Simulation summary

crystal & space group & case & functional & result & measured \\
\hline
orthorhombic Ir$_{5}$V$_{3}$ & Amm2, #38 & - & r2SCAN & cell length a 4.331 angstrom; lattice parameter b 5.433 angstrom; c lattice constant 9.329 angstrom & - \\
L12 Au$_{3}$Cu & - & Pd substituting for Cu (Pd$_{\mathrm{Cu}}$), 6.25% Pd & r2SCAN & cell length a 4.013 angstrom; mean dopant-site bond length (CN = 12) 2.869 angstrom; relative change in volume per atom 0.171 % & - \\
triclinic AsLa$_{6}$P$_{2}$Te$_{3}$ & P$\bar{1}$, #2 & - & r2SCAN & cell length a 4.398 angstrom; lattice parameter b 9.021 angstrom; c lattice constant 10.04 angstrom & - \\
monoclinic BeI$_{3}$Rb & C2/m, #12 & - & HSE06 & cell length a 12.93 angstrom; lattice parameter b 10.25 angstrom; c lattice constant 6.284 angstrom & - \\
orthorhombic Ga$_{2}$Rh$_{2}$Sr & Fddd, #70 & - & r2SCAN & cell length a 5.790 angstrom; lattice parameter b 10.51 angstrom; c lattice constant 13.40 angstrom; density ρ 7.053 g/cm³; ⟨d$_{NN}$⟩ 2.588 angstrom; minimum interatomic distance 2.412 angstrom & a = 5.732, b = 10.513, c = 13.437 Å (X-ray diffraction, on the paper's own axes) \\
monoclinic Pb$_{8}$S$_{6}$SeTe & P2/m, #10 & Li substituting for Pb (Li$_{\mathrm{Pb}}$) (site 3 of 4), 1 in 16 & r2SCAN & cell length a 7.368 angstrom; lattice parameter b 4.240 angstrom; c lattice constant 14.18 angstrom; mean dopant-site bond length (CN = 6) 2.910 angstrom; relative change in volume per atom -2.362 % & - \\
monoclinic GeMgO$_{8}$P$_{2}$ & C2/m, #12 & - & r2SCAN & cell length a 7.676 angstrom; lattice parameter b 5.141 angstrom; c lattice constant 6.362 angstrom & - \\
MgAgSe2O6 & C2/m & - & r2SCAN & cell length a 8.336 angstrom; lattice parameter b 5.442 angstrom; c lattice constant 6.479 angstrom & - \\
trigonal S$_{5}$Sn$_{3}$Te$_{3}$Zr & P3m1, #156 & - & r²SCAN+D3(BJ) & cell length a 3.804 angstrom; c lattice constant 25.19 angstrom & - \\
monoclinic As$_{5}$In$_{7}$Sb$_{2}$ & Cm, #8 & Ge substituting for As (Ge$_{\mathrm{As}}$) (site 1 of 5), 1 in 15 & r2SCAN & cell length a 7.630 angstrom; lattice parameter b 4.405 angstrom; c lattice constant 25.43 angstrom; mean dopant-site bond length (CN = 4) 2.629 angstrom; relative change in volume per atom -0.034 % & - \\
orthorhombic Al$_{5}$Au$_{5}$Sr$_{2}$ & Pmmm, #47 & Ag substituting for Au (Ag$_{\mathrm{Au}}$) (next to 6 Al), 1 in 10 & r2SCAN & cell length a 4.362 angstrom; lattice parameter b 5.551 angstrom; c lattice constant 9.949 angstrom; mean dopant-site bond length (CN = 6) 2.760 angstrom; relative change in volume per atom 0.170 % & - \\
trigonal Mg$_{3}$S$_{4}$Se$_{2}$Zn$_{3}$ & P3m1, #156 & - & r2SCAN & cell length a 3.972 angstrom; c lattice constant 19.52 angstrom & - \\
CaNi4AsP2 & P4/mmm & Sb substituting for P, 1 in 8 & r2SCAN & cell length a 3.941 angstrom; c lattice constant 7.318 angstrom; mean dopant-site bond length (CN = 5) 2.582 angstrom; relative change in volume per atom 3.061 % & - \\
FeRhCoGa & F-43m & Zn substituting for Ga, 1 in 8 & PBEsol & cell length a 5.815 angstrom; mean dopant-site bond length (CN = 8) 2.528 angstrom; relative change in volume per atom -0.185 % & - \\
TaW2N3 & P3m1 & - & r2SCAN & cell length a 2.985 angstrom; c lattice constant 18.84 angstrom & - \\
monoclinic F$_{4}$HNa$_{5}$ & C2/m, #12 & - & r2SCAN & cell length a 10.81 angstrom; lattice parameter b 3.259 angstrom; c lattice constant 7.983 angstrom; density ρ 2.605 g/cm³; ⟨d$_{NN}$⟩ 2.288 angstrom; angle β between the conventional lattice vectors a and c 119.5 ° & - \\